Benchmark for PuPt2In7 (I4/mmm)

Debye temperature. Calculations give 208 K with DFT (r2SCAN). Measurements give 174 K (from a fit between 7 and 13 K, from the heat capacity, on a single crystal).

Band gap. Calculations give 0.00 eV with DFT (r2SCAN). Measurements give 0 eV (a metal, no gap).